DFT results

DFT (PBEsol) predicts that ScInCu₂O₄ in C2/m (at the lattice parameters of Cu₂InAlO₄) has a theoretical energy gap of 1.43 eV. HSE06 hybrid DFT gives Mg4AuAg2 in R-3m a theoretical energy gap of 0.00 eV. B3PW91 predicts that IrTaGe in F4̄3m (at the lattice parameters of TaIrSi) has a theoretical energy gap of 2.03 eV. As measured, unstrained IrTaGe (cubic half-Heusler (LiAlSi-type), F-43m) has a band gap of 1.64 eV (ceramic, 300 K, UV-vis diffuse reflectance). r2SCAN meta-GGA gives AuAgSr₂O₄ in C2/m a theoretical energy gap of 1.71 eV. HSE06 hybrid DFT predicts that Zr2S3Te in P3m1 (+0.5% biaxial strain in the (0001) plane) has a theoretical energy gap of 0.00 eV. DFT (PBEsol) predicts that Zr₃B₄ in Immm (at the lattice parameters of Nb₃B₄) has a theoretical energy gap of 0.00 eV. HSE06 hybrid DFT gives TiMnTe4 in P-3m1 (+1.5% shear strain between [11-20] and [0001]) a theoretical energy gap of 0.00 eV. HSE06 hybrid DFT predicts that Rb2OsO2F4 in C2/m has a theoretical energy gap of 3.18 eV. HSE06+D3(BJ) predicts that RuSe2 in C2/m (+1.2% shear strain between [001] and [010]) (remark: doubtful: the gap is so narrow that the bands may be crossed or inverted) has a theoretical energy gap of 0.08 eV. As measured, unstrained RuSe2 (Pa-3) has a band gap of 0.9 eV. HISS+SOC predicts that Ru₂W₂NbTa₃ in Pmm2 has a theoretical energy gap of 0.00 eV. r²SCANh predicts that ordered Mg₀.₇₅Zn₀.₂₅O in P6̄m2 (+2% strain applied along the [112̄0] axis) has a theoretical energy gap of 3.85 eV. DFT-LDA gives Mg2Zn3S4Te in R3m (-1.5% biaxial strain in the (0001) plane) (remark: doubtful: the gap is so narrow that the bands may be crossed or inverted) a theoretical energy gap of 0.07 eV. HSE06 hybrid DFT gives Ge₂Si₅C in Pmm2 (remark: doubtful) a theoretical energy gap of 0.31 eV. HSE06 hybrid DFT gives AlMo₂C in P6₃/mmc (at the lattice parameters of Ta₂AlC) a theoretical energy gap of 0.00 eV. optPBE-vdW gives Hf2S in P63/mmc (-1.2% uniaxial strain along [11-20]) a theoretical energy gap of 0.00 eV. GW (G0W0 from PBEsol) gives FeSi in Pm-3m a theoretical energy gap of 0.00 eV. Measurements on FeSi (cubic B20, P213) find a band gap of 0.07 eV (single crystal, infrared reflectivity). r2SCAN meta-GGA predicts that MoSiGe in P3₂12 (remark: doubtful: the gap is so narrow that the bands may be crossed or inverted) has a theoretical energy gap of 0.12 eV. r²SCAN+SOC gives Au2AgNiIn2 in C2 a theoretical energy gap of 0.00 eV. TPSSh gives Al₂InNAs₂ in I4̄m2 (+3% isotropic strain within the (001) plane) a theoretical energy gap of 0.60 eV. WC predicts that ZnPt₂Sc in Fmmm has a theoretical energy gap of 0.00 eV. HSE06+D3(BJ) predicts that TiS₃ in Cmcm (-0.75% isotropic strain within the (010) plane) has a theoretical energy gap of 0.89 eV. When unstrained TiS3 (P21/m) is measured, the band gap is 1.3 eV. SOGGA11-X predicts that TlAcTe₂ in R3̄m has a theoretical energy gap of 3.33 eV. HSE06 hybrid DFT predicts that kesterite SnZnCu₂Se₄ (-3% strain applied along the [001] axis) has a theoretical energy gap of 0.73 eV. As measured, unstrained SnZnCu2Se4 (I-4) has a band gap of 0.98 eV (powder, diffuse reflectance). HSE06 hybrid DFT predicts that Ba₃STe₂ in I4/mmm has a theoretical energy gap of 2.33 eV. CAM-B3LYP gives wurtzite BP (-0.8% strain applied along the [0001] axis) a theoretical energy gap of 4.72 eV. In experiments on unstrained BP (zinc blende, F-43m), the band gap is 2.0 eV. HSE06 hybrid DFT gives ordered Sc₀.₇₅In₀.₂₅N in Pm3̄m (at p = 3 GPa) a theoretical energy gap of 1.41 eV. LDA (VWN) predicts that Pd₂YGe₂ in I4/mmm has a theoretical energy gap of 0.00 eV. evGW0@r²SCAN gives Zn₂HgCdS₄ in Cm (-0.75% strain applied along the [010] axis) a theoretical energy gap of 2.16 eV. HSE06 hybrid DFT predicts that RuCaSr₃N₄ in P1 has a theoretical energy gap of 0.58 eV. r2SCAN meta-GGA gives Ta2Ni in P4/nmm a theoretical energy gap of 0.00 eV. Experiment gives Ta2Ni (C16, I4/mcm) a band gap of 0 eV (a metal, no gap). HSE06 hybrid DFT gives CuV₂C in R3̄m a theoretical energy gap of 0.00 eV. HSE06 hybrid DFT predicts that Al₂Ga₂AsSb₃ in R3m (at the lattice parameters of Ga₂Al₂PSb₃) has a theoretical energy gap of 0.21 eV.